tetradymite (Bi2Te2S) [R-3m]; MACE-MPA-0+D3(BJ) (machine-learned potential); volume per atom 30.9 Å^3/atom [expt.: volume = 32.48 Å³/atom (diffraction)]
MnP-type palladium monogermanide [Pnma]; PBEsol; volume per atom 15.8 Å^3/atom [expt.: volume = 15.75 Å³/atom (diffraction)]
AgPbSn [Fmmm]; PBEsol; volume per atom 24.0 Å^3/atom
Sr2PbMgNb2O9 [P-3m1]; MACE-MPA-0 (machine-learned potential); volume per atom 13.5 Å^3/atom
NbMoS4 [C2/m]; PBE+D3(BJ); volume per atom 17.9 Å^3/atom
GeSi3O8 [Pmmm]; AM05; volume per atom 8.3 Å^3/atom
K5NaSb2 [P3m1]; PET-OMAD-S (machine-learned potential); volume per atom 39.8 Å^3/atom
Y3Sc3FeSb2 [Amm2]; r²SCAN; volume per atom 24.4 Å^3/atom
Ru2ZnSi [P4/mmm]; PBEsol; volume per atom 12.8 Å^3/atom
Mg2HfZrO6 [R3]; LDA; volume per atom 11.2 Å^3/atom
Li4S3O [P3m1]; MACE-MPA-0 (machine-learned potential); volume per atom 14.5 Å^3/atom
InBAl2Sb2P2 [Pmm2]; SevenNet-0 (machine-learned potential); volume per atom 23.1 Å^3/atom
TiSnSe4 [C2/m]; PBE+D3(BJ); volume per atom 23.2 Å^3/atom
NaCrSe2 [R-3m]; PBEsol; volume per atom 20.2 Å^3/atom [expt.: volume = 20.50 Å³/atom (300 K, diffraction)]
Mo2SSe3 [P2/m]; PBE+D3(BJ); volume per atom 19.1 Å^3/atom
InN (indium mononitride); PBE; volume per atom 16.1 Å^3/atom [expt.: volume = 15.39 Å³/atom (diffraction)]
cubic GeTe [Fm-3m]; RPBE; volume per atom 27.7 Å^3/atom [expt.: volume = 27.16 Å³/atom (diffraction)]
GaAlO3 [R-3c]; MACE-MPA-0 (machine-learned potential); volume per atom 9.5 Å^3/atom
Cs2SnI6 [Fm-3m]; PBE; volume per atom 48.6 Å^3/atom [expt.: volume = 43.67 Å³/atom (293 K, diffraction)]
PtSeTe [P3m1]; MACE-MPA-0 (machine-learned potential) (remark: doubtful: it relaxed to a cell whose proportions differ from the given one's by over 8%); volume per atom 23.9 Å^3/atom
SiGe4C3 [P-43m]; SCAN; volume per atom 14.3 Å^3/atom
SnSiO4 [Cmmm]; PBE; volume per atom 10.2 Å^3/atom
Hf2ZrTa3N6 [P-62m]; PET-OMat-S (machine-learned potential); volume per atom 11.2 Å^3/atom
Sn2GeSiO8 [Pm]; PBEsol; volume per atom 10.4 Å^3/atom